DFT results

We ran MACE-MPA-0 (machine-learned potential) on PbHgSTe in P3m1, No. 156 and found that its Voigt–Reuss–Hill shear modulus is 4.96 GPa, its VRH-averaged elastic modulus E is 14.09 GPa, its C11 is 47.71 GPa, its C12 is 39.84 GPa, its C13 is 23.49 GPa and its C33 is 25.06 GPa.
We ran RPBE on marcasite-type ruthenium diphosphide in Pnnm, No. 58 (remark: without LO-TO splitting) and found that its top zone-centre optical mode is 485 1/cm.
When Ta2ScLuO8 in P2, No. 3 (ε_[001] = +0.75%, uniaxial) is calculated with SevenNet-0 (machine-learned potential), the average volume per atom is 12.4 Å3/atom.
We ran SevenNet-0 (machine-learned potential) on antiperovskite GaCr3N (-1.2% (001) biaxial strain) and found that its strain energy per atom is 4.118 meV/atom and its avg. in-plane stress (+ = tension) is -4.972 GPa.
When ZnHgCd3Te5 in Cm, No. 8 is calculated with DFT-PBEsol, the conduction-band effective mass is 0.04 m0.
We ran DFT-PBEsol on inverse perovskite PbBa3O and found that its bulk modulus K is 39 GPa.
We ran DFT-PBE on NiAs-type CuSn and found that its average volume per atom is 19.4 Å3/atom. Experiment gives it a volume of 19.33 Å³/atom (diffraction).
We ran DFT-r2SCAN on zincblende niobium mononitride in F-43m, No. 216 and found that its N(E) within ~0.2 eV of EF is 0.701 states/eV per atom, its avg. Fermi velocity vF is 3.806 10⁵ m/s and its total energy with respect to the P63/mmc structure (form 1) is 229.9 meV/atom.